Crystal, Symmetry, Case, experiment, Functional, Result
Ag1 As2 Cu1 Mn2, Pm, -0.75% uniaxial strain along [100], -, PBE, lattice constant a 7.100 Å; lattice constant b 3.632 Å; lattice constant c 7.925 Å; density 7.445 g/cm³; mean distance to the nearest neighbour 2.498 Å; shortest distance from As to its first shell of neighbours 2.418 Å
Ge1 In2 O7 Si1, Cm, -1.5% biaxial strain in the (100) plane, -, PBE, lattice constant a 6.803 Å; lattice constant b 8.725 Å; lattice constant c 4.815 Å; density 5.256 g/cm³; mean distance to the nearest neighbour 1.768 Å; shortest distance from In to its first shell of neighbours 2.111 Å
Ge1 Hf1 O8 Ti2, P2, -1.2% biaxial strain in the (001) plane, -, r²SCAN, lattice constant a 5.304 Å; lattice constant b 5.310 Å; lattice constant c 5.647 Å; density 5.611 g/cm³; mean distance to the nearest neighbour 1.905 Å; shortest distance from Ge to its first shell of neighbours 1.885 Å
YScGaN3, P3m1, -, -, LDA, lattice constant a 3.207 Å; lattice constant c 7.628 Å; density 6.002 g/cm³; mean distance to the nearest neighbour 2.220 Å
MgTa2O6, P42/mnm, -, "a = 4.714, c = 9.204 Å (300 K, powder X-ray diffraction)", PBE, lattice constant a 4.777 Å; lattice constant c 9.259 Å; density 7.578 g/cm³; mean distance to the nearest neighbour 2.007 Å
Co1 Ir1 Si2, P21, -1% uniaxial strain along [100], -, PBEsol, lattice constant a 4.516 Å; lattice constant b 4.608 Å; lattice constant c 4.600 Å; density 10.66 g/cm³; mean distance to the nearest neighbour 2.350 Å; shortest distance from Co to its first shell of neighbours 2.328 Å
Nb1 Ru1, P4/mmm, -, "a = 3.106 Å (β' martensite, tetragonal, intermediate-temperature phase)", PBEsol, lattice constant a 3.028 Å; lattice constant c 3.367 Å; density 10.44 g/cm³; mean distance to the nearest neighbour 2.724 Å; shortest distance from Ru to another atom 2.724 Å
fcc Ca, Fm-3m, -, "a = 5.588 Å (fcc), density = 1.54 g/cm³ (cubic)", PBEsol, lattice constant a 5.456 Å; density 1.639 g/cm³; mean distance to the nearest neighbour 3.858 Å
Co1 Ni1 Si1 Sn1, P4mm, -, -, LDA, lattice constant a 3.206 Å; lattice constant c 5.137 Å; density 8.317 g/cm³; mean distance to the nearest neighbour 2.332 Å; shortest distance from Sn to its first shell of neighbours 2.511 Å; longest distance from Sn to its first shell of neighbours 3.206 Å
CdI2-type SnSe2, -, +1% uniaxial strain along [1-100], "unstrained SnSe2 (CdI2-type layered, P-3m1): a = 3.83 Å (single crystal, HRTEM); unstrained SnSe2 (trigonal, P-3m1): density = 6.01 g/cm³", PBE+D3(BJ), lattice constant a 3.862 Å; lattice constant c 5.971 Å; density 5.992 g/cm³; mean distance to the nearest neighbour 2.727 Å; shortest distance from Se to its first shell of neighbours 2.727 Å; longest distance from Se to its first shell of neighbours 2.739 Å
Lu1 Nb1 Se6, -, 2D slab, -, PBEsol, lattice constant a 3.537 Å; lattice constant b 5.258 Å; mean distance to the nearest neighbour 2.584 Å; height between the outermost atoms 6.656 Å
Co1 Mn2 O7 P1, Cm, -, -, PBE+U, lattice constant a 6.229 Å; lattice constant b 8.496 Å; lattice constant c 4.934 Å; β of the conventional cell 100.8 °
ordered Ga0.875Al0.125P0.375As0.625, Pm, +1% biaxial strain in the (001) plane, -, PBEsol, lattice constant a 6.900 Å; lattice constant b 3.985 Å; lattice constant c 13.03 Å; density 4.629 g/cm³; mean distance to the nearest neighbour 2.401 Å; shortest distance from Al to its first shell of neighbours 2.366 Å
Mo2SeTe3, Imm2, -, -, rev-vdW-DF2, lattice constant a 3.485 Å; lattice constant b 27.99 Å; lattice constant c 6.025 Å; density 7.388 g/cm³; mean distance to the nearest neighbour 2.673 Å; shortest distance from Te to its first shell of neighbours 2.724 Å
Pb8C7Ge, P3m1, at 2 GPa, -, rev-vdW-DF2, lattice constant a 3.752 Å; lattice constant c 25.94 Å; density 9.525 g/cm³; mean distance to the nearest neighbour 2.323 Å; shortest distance from Ge to its first shell of neighbours 2.761 Å; longest distance from Ge to its first shell of neighbours 2.844 Å
Mn1 S1, Cmc21, -0.75% uniaxial strain along [100], unstrained Mn1 S1 (Fm-3m): density = 4 g/cm³ (green form), PBEsol, lattice constant a 3.791 Å; lattice constant b 6.427 Å; lattice constant c 6.348 Å; density 3.736 g/cm³; mean distance to the nearest neighbour 2.316 Å; shortest distance from S to its first shell of neighbours 2.316 Å